Calculated properties

At the r2SCAN level, Mg4IrPdSi2 (P-6m2) shows an EFG tensor eigenvalue Vzz for Ir of 9.74 ×10²¹ V/m², an EFG asymmetry (Ir) of 0.00, a magnitude of the Ir quadrupole coupling constant of 192 MHz and a highest Ir NQR frequency of 96.1 MHz.
At the HSE06 level, the Al_Si-C_O associate in alpha-quartz SiO2 (remark: Al_Si–C_O(+3) may not be converged; shallow levels aren't counted) shows a maximum stable charge of 3 e.
At the r2SCAN level, Rh2NiSn (Fm-3m) shows an average Bader volume of Rh of 16.4 Å3, an average Bader volume of Ni of 11.1 Å3 and an average Bader volume of Sn of 14.4 Å3.
At the r2SCAN level, Ca2LaPd (Cmcm) shows an enthalpy of formation of -0.40 eV/atom.
At the r2SCAN+U level, EuCoO3 perovskite shows an average net Bader charge per Eu atom of 2.08 e, an average net Bader charge per Co atom of 1.55 e and an average net Bader charge per O atom of -1.21 e.
At the r2SCAN+rVV10 level, C8H4CuN4NiS4 (P42/mmc) (at 300 K) shows a κ_lat (c axis) of 1.2 W/m·K.
According to r2SCAN + spin-orbit coupling, holes in YGaI (P-3m1) (remark: The undoped crystal's own electrons and holes change the coefficient by 10 μV/K or more up to 10²¹ per cm³ at 300 K, up to 10²¹ at 600 K and up to 10²¹ at 900 K, and the second set's often at heavier doping and lower temperature too. Those values, of which some even have their sign reversed, hang on the overlap, and on giving electrons and holes the same relaxation time. r2SCAN can close a real gap. HSE06 gives these bands no gap) has a Seebeck coefficient α for a doping density of 1e+21/cm³ at 300 K of 9 uV/K.
According to r2SCAN + spin-orbit coupling, VPd3Cu2 (P4/mmm) has a V orbital magnetic moment (spin quantization axis along b) of 0.013 μ_B and an orbital moment of V for a-axis magnetisation of 0.009 μ_B.
At the r2SCAN with HSE06 band edges level, Si_i in thortveitite (Sc2Si2O7) (remark: further charges may be stable) shows an E_ZPL (electron capture, initial charge +3) of 3.53 eV, a relaxation energy for electron capture in charge state +3 of 1.75 eV, an avg. phonon energy (e⁻ capture at q = +3) of 55 meV, a classical ΔEb for nonradiative electron capture at charge +3 of 0.45 eV, a peak emission energy Eem for electron capture at charge +3 (if radiative) of 1.77 eV and an emission bandwidth at 300 K for electron capture by a center of charge +3 of 0.82 eV.
At the HSE06 + spin-orbit coupling level, mobile electrons in W3Se2S4 (P3m1) shows a (S²σ/τ)_max at T = 300 K of 12 ×10¹⁰ W/(m K² s), a (S²σ/τ)_max at T = 600 K of 27 ×10¹⁰ W/(m K² s) and a (S²σ/τ)_max at T = 900 K of 49 ×10¹⁰ W/(m K² s).
According to r2SCAN+U, EuCu2 (Imma) has a Curie–Weiss θ of 27 K.
At the r2SCAN + spin-orbit coupling level, RaMn(CO3)F2 (P63/m) shows a Mn orbital magnetic moment (spin quantization axis along c) of 0.001 μ_B and an orbital moment of Mn for a-axis magnetisation of 0.002 μ_B.
At the r2SCAN + spin-orbit coupling level, TiNbMoCo (F-43m) shows a magnetocrystalline anisotropy energy per unit volume of -0.29 MJ/m³ and a magnetocrystalline anisotropy energy of -0.11 meV per magnetic atom.
According to r2SCAN + spin-orbit coupling, Fe3GaAs (P-6m2) has a magnetocrystalline anisotropy energy per unit volume of 0.42 MJ/m³, a magnetocrystalline anisotropy energy of 0.061 meV per magnetic atom, an anisotropy field of 0.84 T, a dimensionless magnetic hardness (κ) of 0.58 and a theoretical (BH)_max of 311 kJ/m³.
At the r2SCAN level, Ni2Pt3Au (P4/mmm) shows a magnitude of the Au quadrupole coupling constant of 5.91 MHz and a highest Au NQR frequency of 2.96 MHz.
At the r2SCAN shifted to the HSE06 gap level, KC3O4N3 (C2/m) shows a direct absorption coefficient at 589 nm of 12 per μm.
According to r2SCAN + spin-orbit coupling, V5Ru4Rh (P4/mmm) has a Rh orbital magnetic moment (spin quantization axis along c) of 0.007 μ_B and an orbital moment of Rh for a-axis magnetisation of 0.000 μ_B.
According to r2SCAN with HSE06 band edges, Nb on Zr's site in ZrSi2O6 (C2/c) (in the growth that favours it most) has a defect formation energy at the valence band maximum (q = +1) of -3.85 eV, a defect formation energy at the valence band maximum (q = 0) of 0.35 eV, a defect formation energy at the valence band maximum (q = -1) of 5.94 eV, a defect formation energy at the valence band maximum (q = -2) of 12.28 eV and a defect formation energy at the valence band maximum (q = -3) of 19.47 eV.
According to r2SCAN + spin-orbit coupling, VNiSi (Pnma) has a V orbital magnetic moment (spin quantization axis along b) of -0.004 μ_B.
At the HSE06 + spin-orbit coupling level, hole carriers in Ba3Ga4O9 (P-1) (remark: The holes are so heavy that they may hop rather than move in bands, which the calculation assumes) shows a (S²σ/τ)_max at T = 300 K of 4.6 ×10¹⁰ W/(m K² s), a (S²σ/τ)_max at T = 600 K of 5.8 ×10¹⁰ W/(m K² s) and a (S²σ/τ)_max at T = 900 K of 6.2 ×10¹⁰ W/(m K² s).
According to r2SCAN+rVV10, a P4/nmm LaCuOS(001)/I213 Hg3S2Cl2(100) stack has an interfacial dipole of -0.56 eV.
According to GW (G₀W₀@HSE06), Ru2TiSi (Fm-3m) has a calculated Eg (with SOC) of 0.39 eV. When it is measured, the band gap is 0.24 eV (polycrystal).
At the r2SCAN level, K2NaNp2O7 (Cmc21) shows a calculated band gap Eg of 0.86 eV.
According to GW (G₀W₀@r2SCAN), Lu2O2(O2) (C2/m) has a calculated min. direct gap of 6.72 eV, a calculated Eg (with SOC) of 6.51 eV and a calculated minimum vertical band gap in the presence of SOC of 6.66 eV.